Simulation summary

1. double perovskite TaLa2LiO6, strained +2.4% in shear between [100] and [010]: HSE06 calculated min. direct gap 5.666 eV, strain energy per atom 1.070 meV per atom, shear stress 1.104 GPa
2. ordered GeS0.75Se0.25 in Pmm2, #25: HSE06 calculated min. direct gap 1.307 eV
3. SrHfO3 in Cmcm, +2% uniaxial strain along [100], other dimensions held: r²SCAN calculated min. direct gap 3.867 eV; vs experiment: SrHfO3 (Pnma): band gap = 6.1 eV (film, spectroscopic ellipsometry)
4. Li4BaSb2 in R-3m, #166: r²SCAN calculated min. direct gap 1.509 eV
5. BiSb5S2Te7 in Cm, #8: LDA calculated min. direct gap 0.216 eV
6. C2H6Mg in P21/c, #14, at the lattice parameters of C2H6Zn: evGW0@r²SCAN calculated min. direct gap 5.182 eV
7. Zn3Mg3S2Se4 in P3m1, #156, at 4 gigapascals: WC calculated min. direct gap 2.101 eV
8. calcium scandate in Pnma, #62, at 5 gigapascals: ωB97X calculated min. direct gap 10.48 eV